Simulation summary

When monoclinic Ga5Zn2Ti5 (C2/m) is calculated with r2SCAN meta-GGA, the volume is 16 Å³/atom.
When CaLaNi6Pt2B2 (P6/mmm) is calculated with r2SCAN meta-GGA, the volume is 13 Å³/atom.
When tetragonal RhMoNb2 (P4/mmm) is calculated with r2SCAN meta-GGA, the volume is 16 Å³/atom.
Experimentally, FeRh (Pm-3m) has a volume of 13.41 Å³/atom (diffraction). When B2 iron rhodium (Pm-3m) is calculated with r2SCAN meta-GGA, the volume is 13 Å³/atom.
When tetragonal Ga2WTi2 (P4/mbm) is calculated with r2SCAN meta-GGA, the volume is 16 Å³/atom.
We ran r2SCAN meta-GGA on rhombohedral Mo2PbTl2O8 (R-3m) and found that its volume is 18 Å³/atom.
When monoclinic HgLiCsF4 (P2_1/m) is calculated with r2SCAN meta-GGA, the volume is 17 Å³/atom.
When monoclinic RhInI6 (C2) is calculated with r²SCAN+rVV10, the volume is 36 Å³/atom.
When trigonal VScCsI6 (P312) is calculated with r²SCAN+U+rVV10, the volume is 45 Å³/atom.
When Tl4Tb3TmS8 (R-3m) is calculated with r²SCAN+rVV10, the volume is 26 Å³/atom.
We ran r2SCAN meta-GGA on orthorhombic RhAgLi2F8 (Cmmm) and found that its volume is 12 Å³/atom.
We ran r2SCAN meta-GGA on monoclinic Zn4Pt2Ba3 (C2/m) and found that its volume is 27 Å³/atom.
We ran r2SCAN meta-GGA on Y2Mn17C2 (P1) and found that its volume is 15 Å³/atom.
We ran r2SCAN meta-GGA on trigonal VMgTeO6 (P-31c) and found that its volume is 11 Å³/atom.
We ran r²SCAN+rVV10 on tetragonal GaAg4Te5 (I4/m) and found that its volume is 24 Å³/atom.
When monoclinic Sn2Ga4In5 (C2/m) is calculated with r2SCAN meta-GGA, the volume is 25 Å³/atom.
When tetragonal GaRh4Mg2Si (P4/mmm) is calculated with r2SCAN meta-GGA, the volume is 14 Å³/atom.
We ran r2SCAN meta-GGA on monoclinic Fe2Ca2P2N (C2/m) and found that its volume is 16 Å³/atom.
When orthorhombic Al6Au2Pt (Immm) is calculated with r2SCAN meta-GGA, the volume is 18 Å³/atom.
We ran r2SCAN meta-GGA on SrPb2PuO6 (C2/m) and found that its volume is 17 Å³/atom.
We ran r²SCAN+U on orthorhombic RbNi4P3O12 (Pnnm) and found that its volume is 12 Å³/atom.
When V2Pd9Te (P4/mmm) is calculated with r2SCAN meta-GGA, the volume is 15 Å³/atom.
We ran r²SCAN+rVV10 on monoclinic NbLiKBr6 (C2/c) and found that its volume is 31 Å³/atom.
When trigonal Ta3Se4S2 (P3m1) is calculated with r²SCAN+rVV10, the volume is 22 Å³/atom.